DFT results

crystal & space group & system & observed & method & calculated bandgap [eV] \\
\hline
SnGe$_{5}$C$_{2}$ & R3m, #160 & under biaxial strain of +1.5% in the (0001) plane & - & TPSS & 0.00 \\
Ca2AgO6I & R3 & - & - & GW (G0W0@HSE06) & 4.02 \\
W$_{2}$TaC$_{2}$ & C2/m, #12 & - & - & HSE12s & 0.00 \\
Tl3InP2As2 & C2 & - & - & HSE12s+SOC & 0.00 \\
Sc$_{4}$Sb$_{3}$S & Cmmm, #65 & - & - & HSE06 & 0.00 \\
CuCo$_{7}$ & Fm$\bar{3}$m, #225 & - & - & HSE06 & 0.00 \\
CAl$_{4}$Cl$_{6}$O & R3m, #160 & - & - & LDA & 2.33 \\
LiZnP & F-43m & - & band gap 2.04 eV (optical measurement at room temperature) & HSE06@PBE & 1.91 \\